Computed values

compound & symmetry & case & functional & remark & result & measured \\
\hline
Pb$_{3}$Ba & R-3m & [0001], [11-20] shear strain component = +2.25% & LDA & - & mean density of states in a window of roughly ±0.4 eV centred on E$_{F}$ 0.513 states/eV per atom & - \\
BaSrTi2O6 & Amm2 & +0.5% uniaxial strain along [100] & PBEsol & - & computed E$_{g}$^dir 2.275 eV & BaSrTi2O6 (alloy, Pm-3m): smallest direct gap 3.96 eV (film, optical transmittance) \\
Zn$_{4}$RbAs$_{3}$ & P4/mmm & under biaxial strain of -1.5% in the (001) plane & PET-OMat-S (machine-learned potential) & - & atomic volume 23 Å^3/atom & unstrained Zn4RbAs3 (P4/mmm): volume 22.52 Å³/atom (200 K, diffraction) \\
TiGe & F-43m & lattice parameters set to SnGe values & revPBE & without LO-TO splitting & highest phonon wavenumber at q = 0 (without LO–TO splitting) 180 1/cm & - \\